DFT results

BrNZr, two-dimensional (2D) nanosheet, both in-plane lattice constants changed by +1% / DFT (LDA) / valence band maximum below the vacuum level 6.63 eV
Mn4Co8AlSi3 (R-3m) / DFT (PBE) / average volume per atom 11.2 Å³/atom
Ba3O9Sn2Ti (P4/mmm, tetragonal) / DFT (r2SCAN) / ρ 6.800 g/cm3 / avg. NN distance rNN 2.192 Å / a-axis lattice constant 4.096 Å / cell length c 12.25 Å / mean bond length between the Sn site and its 6 nearest neighbours 2.061 Å
SSe3TiW (P3m1, trigonal), ε_biax = +2% in the (0001) plane / DFT (LDA) / average volume per atom 20.0 Å³/atom
MnO16P4V3 (Pm, monoclinic) / PBE+U / a-axis lattice constant 4.972 Å / lattice parameter b 5.916 Å / cell length c 10.09 Å / lattice parameter β (conventional cell) 90.00 degrees
Mo3Se3Te5W (Pm, monoclinic), ε_biax = +3% in the (001) plane / DFT (r2SCAN) / average DOS within approximately ±0.4 eV of the Fermi level 0.312 states/eV per atom
tetragonal BaO3Ti, uniaxial strain ε = -4.5% along [001] / GW (G0W0 from LDA) / computed bandgap 3.25 eV; vs measured: unstrained BaO3Ti (P4mm): band gap 3.4 eV (bulk)
CdTe3Zn2 (P3m1, trigonal) / GW (G0W0 from PBE) / computed bandgap 1.40 eV
AlP (P63mc), on the lattice of AlAs / DFT (PBEsol) (remark: without LO-TO splitting) / maximum zone-center phonon frequency (no LO-TO splitting) 378 cm^-1
WC-type VN (P-6m2), +3% uniaxial strain along [1-100] / RPBE / average DOS within approximately ±0.2 eV of the Fermi level 0.160 states/eV per atom
AsCrPt (P-62m, hexagonal) / AM05 / highest spin moment of any atom 3.174 μB
GeLa2O7Si (Cm, monoclinic) / DFT (r2SCAN) / average volume per atom 15.3 Å³/atom
Al7Cu2Ru5 (P4/mmm, tetragonal), +2.4% biaxial (001) strain at constant perpendicular cell length / DFT (r2SCAN) (remark: doubtful) / E_strain 20.08 meV/atom
kotoite (B2Mg3O6), ε_biax = -0.75% in the (010) plane / DFT (PBEsol) / average volume per atom 9.2 Å³/atom; vs measured: unstrained B2Mg3O6 (Pnnm): volume 9.29 Å³/atom (diffraction)
KLaO6Ti2 (P4/mmm, tetragonal) / DFT (PBEsol) / energy relative to the Amm2 ordering 20.01 meV/atom
rock-salt AgCl (Fm-3m), +2.4% biaxial strain in the (111) plane / DFT (PBEsol) / min. optical phonon freq. at Γ (imag. as negative) 99.15 cm^-1
HfO5W (Pm, monoclinic), ε_biax = +0.75% in the (100) plane / SevenNet-0 (machine-learned potential) / average volume per atom 14.5 Å³/atom
cubic InN / SevenNet-l3i5 (machine-learned potential) / polycrystalline shear modulus in the Voigt-Reuss-Hill approximation 46.25 GPa / modulus of elasticity (Hill average) 123.6 GPa / energy difference ΔE with respect to the wurtzite phase 20.03 meV/atom / VRH Poisson's ratio 0.336 / theoretical Vickers hardness (Hv, empirical model) 6.983 GPa / longitudinal sound velocity vl (polycrystalline) 5.327 km s⁻¹; vs measured: InN (P63mc): nanoindentation hardness 8.8 GPa (295 K, nanoindentation on the basal faces)
Ba3O12SrV4 (Pmmm, orthorhombic) / PBE+U / E_form -2.86 eV/atom
Cd8S4Se3Te (P3m1, trigonal) / MACE-MPA-0 (machine-learned potential) / C44 11.78 GPa / VRH Poisson's ratio 0.357 / longitudinal sound velocity vl (polycrystalline) 3.493 km s⁻¹ / polycrystalline transverse sound velocity 1.646 km s⁻¹ / Debye temperature from elastic constants 179.6 K
TaTe2, two-dimensional (2D) nanosheet / DFT (PBEsol) (remark: doubtful) / vacuum work function 4.50 eV
Al6GaP7 (R3m, rhombohedral) / MACE-MPA-0+D3(BJ) (machine-learned potential) (remark: without LO-TO splitting) / maximum zone-center phonon frequency (no LO-TO splitting) 462 cm^-1
Se7TeV3W (P3m1, trigonal), in the WMo3Se7Te lattice / PBE+D3(BJ) / avg. NN distance rNN 2.511 Å / mean bond length between the V site and its 6 nearest neighbours 2.514 Å
C, two-dimensional (2D) nanosheet / hybrid DFT (HSE06) (remark: doubtful) / vacuum work function 4.27 eV
PbS2Zn (I4/mcm, tetragonal) / DFT (r2SCAN) / average volume per atom 21.0 Å³/atom
Ge2In2STe4 (Cm, monoclinic) / PET-OMAD-S (machine-learned potential) / E_form -0.16 eV/atom
In3GaPSb3 (Pmm2), +1.5% biaxial strain in the (001) plane / MACE-MPA-0 (machine-learned potential) / average volume per atom 32.3 Å³/atom
GaIn3Se3Te (P3m1, trigonal) / r²SCAN+rVV10 / hole effective mass (harmonic mean over directions) 0.169 m₀
hexagonal Si2W (P6_222, hexagonal), ε_biax = +0.8% in the (0001) plane / HSEsol / computed direct gap Eg,dir 1.083 eV
AgTlI2 (I4/mcm), +1% biaxial strain in the (001) plane / DFT (PBEsol) / min. optical phonon freq. at Γ (imag. as negative) 17.30 cm^-1
wurtzite ZnO (P63mc) / r²SCAN+D4 / computed bandgap 1.23 eV; vs measured: band gap 3.2 eV (bulk)
As3Nb4P5Ta4 (Pm, monoclinic), uniaxial strain ε = +1.6% along [100] / WC / average DOS within approximately ±0.4 eV of the Fermi level 0.241 states/eV per atom